Formula  Space group  System  Functional  Remark  Result  observed
Ba2 Cu2 O2 Se2 Zn1  I4/mmm, No. 139  -  DFT (LDA)  doubtful: the gap is so narrow that the bands may be crossed or inverted  computed direct gap Eg,dir 0.103 eV  band gap = 2.22 eV (powder, diffuse reflectance)
Zn2ScGa3O8  R-3m  -  DFT (r2SCAN)  -  computed direct gap Eg,dir 3.337 eV  -
S3 Se5 W4  P3m1, No. 156  biaxially strained by -2.4% in the (0001) plane  M08-SO  -  computed direct gap Eg,dir 3.916 eV  -
Cs2 O8 Pb1 Se2  R3̄m, No. 166  lattice parameters set to Rb₂PbSe₂O₈ values  DD-RSH-CAM  -  computed direct gap Eg,dir 7.307 eV  -
Cd1 P2 Si1  I4̄2d, No. 122  biaxially strained by +1% in the (100) plane  r2SCAN0  -  computed direct gap Eg,dir 2.871 eV  unstrained Cd1 P2 Si1 (chalcopyrite, I-42d): smallest direct gap = 2.75 eV (300 K, A, B, C transitions unresolved, electroreflectance)
cubic BaF₂  Fm3̄m, No. 225  biaxially strained by -2% in the (001) plane  PBE0  -  computed direct gap Eg,dir 9.828 eV  unstrained BaF2 (Fm-3m): smallest direct gap = 11.0 eV (far-UV reflectance)
Al1 Ga3 P1 Sb3  Cm, No. 8  biaxially strained by +2% in the (010) plane  hybrid DFT (HSE06)  -  computed direct gap Eg,dir 0.545 eV  -
ZrSe₂ (zirconium selenide)  R3̄m, No. 166  -  rVV10  -  computed direct gap Eg,dir 0.966 eV  ZrSe2 (P-3m1): smallest direct gap = 1.61 eV
CsKLi₂Te₂ (cesium potassium lithium telluride)  P4mm, No. 99  -  hybrid DFT (HSE06)  -  computed direct gap Eg,dir 2.980 eV; hole effective mass (harmonic mean over directions) 0.753 m₀  -
Al2 P1 Sb1  R3m, No. 160  -  hybrid DFT (HSE06)  -  computed direct gap Eg,dir 1.263 eV  -
LaSF  R-3m  -  DFT-PBEsol  -  computed direct gap Eg,dir 3.011 eV  LaSF (P4/nmm): band gap = 2.71 eV (powder, diffuse reflectance)
Na₂SnO₃ (sodium tin oxide)  C2/c, No. 15  -  r2SCAN+D3(BJ)  -  computed direct gap Eg,dir 2.612 eV  -
KCuO (potassium copper oxide)  I4/mmm, No. 139  biaxially strained by -1.5% in the (001) plane  hybrid DFT (HSE06)  -  computed direct gap Eg,dir 2.912 eV; E(ε) − E(0) 2.229 meV atom⁻¹; mean biaxial stress (tension positive) -1.229 GPa  -
RbNa₂AgO₂ (rubidium sodium silver oxide)  Pnnm, No. 58  -  optB88-vdW  -  computed direct gap Eg,dir 1.839 eV  -
Cd4MgSeTe4  R3m  -  hybrid DFT (HSE06)  -  computed direct gap Eg,dir 1.399 eV  -
Cl2 F1 K1  P4/mmm, No. 123  -  DD-r2SCANH  -  computed direct gap Eg,dir 5.748 eV  -